- alpha-PbO2-type GeO2: AM05 (remark: without LO-TO splitting) ω_max(Γ) 772 cm⁻¹ [experiment: GeO2 (rutile, P42/mnm): highest zone-centre phonon 870 cm⁻¹ (B2g Raman)]
- La2AgMg (Amm2): r2SCAN (remark: without LO-TO splitting) ω_max(Γ) 225 cm⁻¹
- BaSnWO6 (P312): CHGNet 0.3.0+D3(BJ) (machine-learned potential) (remark: without LO-TO splitting) ω_max(Γ) 667 cm⁻¹
- SrAuP (P63/mmc), on the lattice of SrAuAs: r2SCAN (remark: without LO-TO splitting) ω_max(Γ) 168 cm⁻¹
- cinnabar (HgS) (P3221): r2SCAN+D3(BJ) (remark: without LO-TO splitting) ω_max(Γ) 342 cm⁻¹ [experiment: highest zone-centre phonon 347.6 cm⁻¹ (cinnabar, powder, Raman spectroscopy)]
- MoFe8 (I4/mmm), in the MoCr8 lattice: r2SCAN (remark: doubtful; without LO-TO splitting) ω_max(Γ) 322 cm⁻¹
- CsCu2BiCl6 (R-3), under 1 GPa: PBEsol (remark: without LO-TO splitting) ω_max(Γ) 285 cm⁻¹
- AgCu2SbTe4 (I-42m), at 4 GPa: PET-OMat-S (machine-learned potential) (remark: without LO-TO splitting) ω_max(Γ) 199 cm⁻¹